DFT results

Sb2S3 [R-3m]
functional: SevenNet-l3i5+D3(BJ) (machine-learned potential)
incompressibility: 50 GPa
expt.: Sb2S3 (Pnma): bulk modulus 26.9 GPa (pressure-volume equation of state)

Ta₂VOs [Fm3̄m, #225]
functional: PET-OMat-S (machine-learned potential)
incompressibility: 241 GPa

Sr₂ZrTiO₆ [P4/mmm, #123]
functional: rigid-ion Morse (force field)
incompressibility: 174 GPa

PTaF₈ [Cmmm, #65]
functional: PET-MAD-S 1.6+D3(BJ) (machine-learned potential)
incompressibility: 14 GPa

RhNiCuAl₃ [Amm2, #38]
functional: PET-OMat-S (machine-learned potential)
incompressibility: 152 GPa

SrAsNO2 [P4/mmm]
functional: MACE-MPA-0 (machine-learned potential)
incompressibility: 141 GPa

In₄Al₂P₅As [Pmm2, #25]
functional: PET-MAD-S 1.6 (machine-learned potential)
incompressibility: 68 GPa

La2Ag4MgIn [P4/mmm]
functional: PET-MAD-S 1.6 (machine-learned potential)
incompressibility: 61 GPa